With r²SCAN+rVV10, we obtain for Bi2HgO4 [C2/m] a V/N of 17 Å³/atom.

With r²SCAN+rVV10, we obtain for cubic La-Th compound La3Th5 [Im-3m, No. 229] a V/N of 32 Å³/atom.

Calculations on cubic lead platinum oxide (PbPtO3) [Fd-3m, No. 227] with r2SCAN yield a V/N of 14 Å³/atom.

Calculations on tetragonal strontium gallium silicide (SrGa3Si) [I4mm, No. 107] with PBE yield a V/N of 21 Å³/atom.

With r2SCAN, we obtain for rhombohedral ZrNa3SbO6 [R-3c, No. 167] a V/N of 13 Å³/atom.

Calculations on trigonal BiTeI [P3m1, No. 156] with r²SCAN+rVV10 yield a V/N of 39 Å³/atom.

Calculations on orthorhombic CuC4N3 [Pmn2_1, No. 31] with r²SCAN+D4 yield a V/N of 15 Å³/atom.

Calculations on tetragonal CaS2C2N2 [P-42_1m, No. 113] with r2SCAN yield a V/N of 18 Å³/atom. When CaS2C2N2 (C2/c) is measured, the volume is 17.37 Å³/atom (diffraction).

With r2SCAN, we obtain for monoclinic FeGeSe2 [Pc, No. 7] a V/N of 24 Å³/atom.

Calculations on hexagonal barium mercury germanide (BaHgGe) [P-6m2, No. 187] with r2SCAN yield a V/N of 31 Å³/atom.

Calculations on hexagonal rubidium thorium fluoride (Rb2ThF6) [P-62m, No. 189] with r2SCAN yield a V/N of 17 Å³/atom. As measured, it has a volume of 17.29 Å³/atom (diffraction).

Calculations on trigonal Hf3ScB2N3 [P3m1, No. 156] with r2SCAN yield a V/N of 11 Å³/atom.

With r2SCAN, we obtain for β-VO5P a V/N of 12 Å³/atom. When it is measured, the volume is 11.87 Å³/atom (diffraction).

With r2SCAN, we obtain for rhombohedral Sc-Cu-Be compound Sc2CuBe3 [R-3m, No. 166] a V/N of 13 Å³/atom.

Calculations on monoclinic BaP2O5F2 [C2, No. 5] with LDA yield a V/N of 13 Å³/atom.

With r²SCAN+rVV10, we obtain for CaY2Ge2Te2 [R-3m] a V/N of 27 Å³/atom.

Calculations on orthorhombic potassium lithium arsenide (KLi2As) [Pmmn, No. 59] with HSE06 yield a V/N of 23 Å³/atom.

With r2SCAN, we obtain for trigonal lithium calcium nitride (LiCa2N) [P-3m1, No. 164] a V/N of 25 Å³/atom.

Calculations on LuCuSeS [P3m1] with r2SCAN yield a V/N of 21 Å³/atom.

Calculations on cubic Li-Rh-Sn compound LiRh2Sn [F-43m, No. 216] with r2SCAN yield a V/N of 15 Å³/atom.

With r2SCAN, we obtain for tetragonal tantalum tungsten hydride (TaW2H8) [P4/mmm, No. 123] a V/N of 7 Å³/atom.

Calculations on Na2Sn2O3 [Pmn21] with r2SCAN yield a V/N of 18 Å³/atom.

With r²SCAN+rVV10, we obtain for BaAl2Te4 [P4/nbm] a V/N of 35 Å³/atom. Measurements on BaAl2Te4 (P4/nbm) find a volume of 34.77 Å³/atom (diffraction).

With r²SCAN+rVV10, we obtain for tetragonal ThAsTe [I4/mmm, No. 139] a V/N of 27 Å³/atom.